{"formula": "Al2RuNb", "sg": "I-4m2", "xc": "r2SCAN meta-GGA", "V/N [Å3/atom]": 15}
{"formula": "SnNi2Mg", "sg": "Fm-3m", "xc": "PET-OMAD-S (machine-learned potential)", "V/N [Å3/atom]": 14, "experiment": "volume = 14.17 Å³/atom (diffraction)"}
{"formula": "antifluorite dimagnesium stannide", "case": "P = 1 GPa", "xc": "DFT-LDA", "V/N [Å3/atom]": 24, "experiment": "Mg2Sn (Fm-3m) at ambient pressure: volume = 25.80 Å³/atom (diffraction)"}
{"formula": "In2Ti", "sg": "I4/mmm", "xc": "DFT (PBE)", "V/N [Å3/atom]": 22}
{"formula": "Cu (copper)", "case": "P = 16 GPa", "xc": "DFT (PBEsol)", "V/N [Å3/atom]": 10, "experiment": "Cu (Fm-3m) at ambient pressure: volume = 11.81 Å³/atom (diffraction)"}
{"formula": "rocksalt calcium monotelluride", "xc": "SevenNet-0+D3(BJ) (machine-learned potential)", "V/N [Å3/atom]": 31, "experiment": "volume = 31.93 Å³/atom (diffraction)"}
{"formula": "Al2RhTi", "sg": "P4/mmm", "xc": "MACE-MPA-0 (machine-learned potential)", "V/N [Å3/atom]": 15}
{"formula": "MoTaCN", "sg": "P3m1", "xc": "BLYP", "V/N [Å3/atom]": 11}
{"formula": "FeVP", "sg": "F-43m", "xc": "PET-OMat-S (machine-learned potential)", "V/N [Å3/atom]": 13}
{"formula": "KO (dipotassium peroxide)", "sg": "P6_3/mmc", "xc": "SCAN", "V/N [Å3/atom]": 17, "experiment": "KO (Cmce): volume = 19.10 Å³/atom (diffraction)"}
{"formula": "Ti2CS MAX phase", "case": "P = 2.5 GPa", "xc": "DFT (PBEsol)", "V/N [Å3/atom]": 12, "experiment": "Ti2CS (P63/mmc) at ambient pressure: volume = 12.49 Å³/atom (diffraction)"}
{"formula": "kotulskite (palladium monotelluride)", "case": "P = 3 GPa", "xc": "r2SCAN meta-GGA", "V/N [Å3/atom]": 21, "experiment": "PdTe (P63/mmc) at ambient pressure: volume = 21.17 Å³/atom (diffraction)"}
{"formula": "rhombohedral germanium(II) selenide", "xc": "DFT (PBEsol)", "V/N [Å3/atom]": 22, "experiment": "GeSe (Pnma): volume = 22.57 Å³/atom (diffraction)"}
{"formula": "HfTaC2", "sg": "P4/mmm", "xc": "r2SCAN meta-GGA", "V/N [Å3/atom]": 12}
{"formula": "Nb (columbium)", "case": "P = 20 GPa", "xc": "r2SCAN meta-GGA", "V/N [Å3/atom]": 16, "experiment": "Nb (Im-3m) at ambient pressure: volume = 18.07 Å³/atom (diffraction)"}
{"formula": "YVO4 (yttrium vanadate)", "sg": "I4_1/amd", "xc": "DFT (PBEsol)", "V/N [Å3/atom]": 13, "experiment": "volume = 13.28 Å³/atom (diffraction)"}